At the r2SCAN+rVV10 level, CsBaCl3 (space group Cmcm, no. 63) shows a ρ_calc of 3.42 g/cc and an atomisation energy per atom of 4.07 eV/atom. At the r²SCAN level, lithium metaaluminate (space group C2/m, no. 12) shows a volume per atom of 7.8 A^3/atom. Measurements on LiAlO2 (P41212) find a volume of 10.43 Å³/atom (345 K, diffraction). According to r²SCAN, PbPtF6 (space group R-3m, no. 166) has a high-frequency dielectric constant ε∞ (r2SCAN) of 3.22. According to r2SCAN+rVV10, Au2ReBr6 (space group C2/m, no. 12) has a ρ_calc of 6.75 g/cc, a formation energy ΔEcp relative to the most competing phases of 60 meV atom⁻¹ and an atomisation energy per atom of 2.94 eV/atom. At the HSE06 level, AgAlSi2As4 (space group I-4) shows a calculated band gap of 1.49 eV. According to PBE, NaY2F7 (space group Cmc21) has a ΔEf of -3.78 eV/atom. According to r2SCAN+rVV10, Rb2NaAgSe2 (space group P-6m2, no. 187) has a ΔEf of -1.00 eV/atom. At the HSE06 level, TaSiCl8 (space group Pm, no. 6) shows a calculated band gap of 2.24 eV. At the r2SCAN+U, with Eu²⁺ and U = 5 eV level, Eu2H3Cl (space group P-3m1, no. 164) shows a lowest empty 4f level in r2SCAN+U of 8.4 eV and a top of the occupied 4f states (r2SCAN+U) of -2.0 eV. According to r²SCAN, Ba2Cr3As2O2 (space group I4/mmm, no. 139) has a ΔEf of -1.51 eV/atom. At the vdW-DF3-opt2 level, cubic K2SnBr6 (space group Fm-3m) shows a ρ_calc of 3.90 g/cc and a formation energy ΔEcp relative to the most competing phases of 20 meV atom⁻¹. When K2SnBr6 (phase not stated) is measured, the density is 3.78 g/cm³. According to r2SCAN+rVV10, CsMn2AsTe (space group I4mm) has a ρ_calc of 5.16 g/cc, a formation energy ΔEcp relative to the most competing phases of -15 meV atom⁻¹ and an atomisation energy per atom of 3.45 eV/atom. According to PBE, Ba2BiAs2 (space group Fmmm, no. 69) has a ΔEf of -0.80 eV/atom. At the r²SCAN level, RbMnCrSe2 (space group Cccm, no. 66) shows a ΔEf of -0.99 eV/atom. At the r²SCAN level, MgMnS2 (space group R-3m) shows a ρ_calc of 3.37 g/cc, a formation energy ΔEcp relative to the most competing phases of 36 meV atom⁻¹ and an atomisation energy per atom of 4.07 eV/atom. According to an optimally tuned hybrid, Mg(CO2)(SO4) (space group Imm2) has a calculated band gap of 9.89 eV. At the r2SCAN+U level, Sr2Ni3O6 (space group R-3c, no. 167) (remark: the magnetic order is undecided) shows a maximum local magnetic moment of 1.68 μ_B, a μ_0M_s of 0.00 T and an energy gain of the FM state over the most stable alternative spin configuration of 0.0 meV per magnetic atom. At the PBE level, Na2TlBi (space group Fm-3m) shows a total magnetic moment per atom of 0.00 Bohr magnetons per atom. According to r²SCAN, Cu3PdO4 (space group P2/c, no. 13) has a ρ_calc of 6.71 g/cc, a formation energy ΔEcp relative to the most competing phases of 1 meV atom⁻¹ and an atomisation energy per atom of 4.13 eV/atom. According to r²SCAN, Rb4V2O7 (space group C2/m) has a ρ_calc of 3.57 g/cc, a formation energy ΔEcp relative to the most competing phases of 25 meV atom⁻¹ and an atomisation energy per atom of 4.91 eV/atom. At the HSE06 level, Ag2GaAlTe4 (space group I-4) shows a calculated Eg (direct) of 1.64 eV. At the PBE level, Sr4V3O9 (space group Immm, no. 71) shows a volume per atom of 13.1 A^3/atom. At the HSE06 level, Ag2Hg3S4 (space group Pban, no. 50) shows a calculated band gap of 2.39 eV. According to r2SCAN+U, PbFeF7 (space group P21, no. 4) has a total magnetic moment per atom of 0.00 Bohr magnetons per atom.